NaSrSb (space group F-43m); PBEsol; static k value 10.3
TaRuSb (space group F-43m), +3.6% uniaxial strain along [001]; HSE06; calculated E_gap 1.19 eV
Cd5PbTe6 (space group R3, #146); SevenNet-0 (machine-learned potential); Voigt–Reuss–Hill shear modulus 7.80 GPa; Young's modulus E in the Hill approximation 21.71 GPa; second-order elastic constant C11 43.54 GPa; second-order elastic constant C12 28.82 GPa; second-order elastic constant C13 26.19 GPa; second-order elastic constant C33 50.02 GPa
GaAl3Si2O10 (space group Pnn2, #34); r²SCAN (remark: without LO-TO splitting); highest optical phonon frequency at Γ 1094 cm-1
CuGe2As3 (space group Imm2, #44); PBEsol; average DOS within approximately ±0.2 eV of the Fermi level 0.117 states/eV per atom; Voigt–Reuss–Hill shear modulus 36.60 GPa; Young's modulus E in the Hill approximation 93.87 GPa; νH 0.282; longitudinal acoustic velocity (polycrystalline average) 4.690 km s⁻¹; speed of sound (shear waves, polycrystal) 2.582 km s⁻¹
P2Te2S (space group R-3m, #166); r2SCAN+rVV10; hole eff. mass (directional harmonic avg.) 0.248 m_e
SnTiPb2O6 (space group P4mm, #99); WC; hole eff. mass (directional harmonic avg.) 0.675 m_e
Ta3Nb5AlGaGe2 (space group P1); r2SCAN+SOC; calculated E_gap 0.00 eV
Cd4MgS5 (space group I-4m2, #119); PBEsol; ΘD (elastic) 233.4 K
Na2BiInTe4 (space group P2/m); r²SCAN; CBM effective mass 0.30 m_e
Zn2MgO3 (space group I-4m2, #119), at 4 GPa; WC; calculated direct gap Eg,dir 1.444 eV [observed: Zn2MgO3 (alloy, P63mc): band gap = 3.99 eV (film, optical transmission)]
HgMgO2 (space group C2/c, #15); HLE17; calculated E_gap 2.34 eV
ZrHfTl2S4Cl2 (space group Pm, #6); HISS; calculated E_gap 2.39 eV
delta-SnAu, biaxially strained by +2.4% in the (0001) plane, cell otherwise fixed; TASK; average DOS within approximately ±0.2 eV of the Fermi level 0.299 states/eV per atom; mean Fermi velocity ⟨vF⟩ 12.89 10⁵ m/s
AlCuBaSi2 (space group I-4m2, #119), ε_[001] = +0.8%, uniaxial; SG4; cell volume per atom 19.2 A^3/atom
V3Co (space group Pm-3n); r²SCAN; calculated E_gap 0.00 eV